{"compound": "GeBiSbSe4", "space_group": "I-4m2", "method": "PBEsol", "mean atomic volume [Å³ per atom]": 26.2}
{"compound": "KBBF (Be₂KBO₃F₂)", "space_group": "R32", "method": "GLLB-SC", "calculated minimum direct band gap [eV]": 10.93, "experiment": "optical gap = 8.43 eV (UV absorption edge)"}
{"compound": "YPtSb", "space_group": "F-43m", "system": "-2% biaxial strain in the (001) plane", "method": "LDA", "mh* (harmonic average over directions) [m₀]": 0.093}
{"compound": "Mo3Ti", "space_group": "Pm-3n", "method": "EAM (force field)", "longitudinal sound speed in the polycrystalline material [km/s]": 6.625, "speed of sound (shear waves, polycrystal) [km/s]": 3.597, "Debye temperature from elastic constants [K]": 470.7}
{"compound": "MoTe2", "system": "sheet", "method": "LDA", "heat of formation [eV per atom]": -0.24}
{"compound": "indium monoarsenide (InAs)", "system": "ε_biax = -1.5% in the (001) plane", "method": "GFN1-xTB (tight binding)", "mean atomic volume [Å³ per atom]": 27.9, "experiment": "unstrained InAs (F-43m): volume = 27.79 Å³/atom (diffraction)"}
{"compound": "HfZr2Ta3N6", "space_group": "Pmm2", "system": "+1% biaxial strain in the (010) plane", "method": "PBEsol", "electronic density of states near the Fermi level (within about 0.4 eV) [states/eV per atom]": 0.363}
{"compound": "In3AlN4", "space_group": "Pc", "system": "+2% biaxial strain in the (001) plane, other dimensions held", "method": "r2SCAN", "mean NN distance [Å]": 2.046, "smallest first-neighbour distance of indium [Å]": 2.146, "distance from In to its farthest first-shell neighbor [Å]": 2.260}
{"compound": "CdCl2-type nickelous iodide", "method": "rev-vdW-DF2", "remark": "not the ground state", "largest on-site spin moment [Bohr magnetons]": 1.198, "experiment": "ordered moment = 1.6 μB (for Ni, at 4.2 K)"}
{"compound": "BiMgCsH₆", "space_group": "P3m1", "method": "WC", "calculated minimum direct band gap [eV]": 2.835}
{"compound": "chalcopyrite ZnGeSb₂", "method": "revPBE+D3", "calculated electronic band gap [eV]": 0.00}
{"compound": "Ta₃Al₃N₈", "space_group": "Pm", "method": "SevenNet-l3i5 (machine-learned potential)", "remark": "without LO-TO splitting", "top zone-centre optical mode [1/cm]": 896}